First-principles data

HfO2 in P42/nmc, (100) surface, 3.5 Å film; HSE06@PBE; calculated direct gap Eg,dir: 5.754 eV [experiment: bulk HfO2 (monoclinic, P21/c): smallest direct gap 5.61 eV (powder, 300 K, diffuse reflectance)]
3C-GaP, point defect Va(Ga)^{0}, supercell size: 32 atoms; PBE+D3(BJ) (remark: doubtful: the moment doesn't fit the electron count, so bands are partly filled on this k-mesh); total spin magnetic moment of the cell: 1.834 μ_B; highest spin moment of any atom: 0.159 μ_B
V3MoCo4Si4 in P-43m, Ga substituting for Si (site 2 of 2), 25% Ga; PBE; unit cell dimension a: 5.474 Å; ⟨dNN⟩ (dopant site, 4-fold coordination): 2.425 Å; volume change per atom: 1.308 %
AlNZr2 in P63/mmc, no. 194, (10-10) surface, 11.3 Å slab; PBE; nearest-neighbor distance averaged over all atoms: 2.396 Å; geometric slab thickness excluding atomic radii: 9.795 Å; minimum distance between any two atoms: 2.196 Å
MoSTe3V in P3m1, no. 156, point defect S(Mo)^{0}, supercell size: 24 atoms; HSE06; total spin magnetic moment of the cell: 6.038 μ_B; highest spin moment of any atom: 1.469 μ_B
Cd2SeTe in P-4m2, no. 115; PBE; ω_max(Γ) of the simulation cell: 159.4 cm-1; E_mix (ref. CdSe and CdTe, both F-43m): 13.93 meV/atom
vacancy-ordered double perovskite Br6Cs2Pt in Fm-3m, no. 225, (110) surface, 3.9 Å slab; PBE; E_vac − E_VBM: 6.2 eV
GaIn3Te4 in I-42m, no. 121, (100) surface, 12.4 Å slab; PBE; E_vac − E_VBM: 4.9 eV
YPbPS in P4/mmm, (110) surface, 11.5 Å film; optB88-vdW; calculated band gap: 0.0 eV
bcc Mo, (111) surface, 3.6 Å slab; PBEsol; surface energy γ: 3.4 J/m^2 [experiment: Mo (Im-3m): mean surface energy 1.96 J/m² (solid-vapor, at the melting point)]
CoGePtSi in P21, no. 4, (100) surface, 14.4 Å slab; MS2; work function φ: 4.8 eV
ellisite (AsS3Tl3) in R3m, no. 160; PBE; formation energy per atom: -0.3 eV atom⁻¹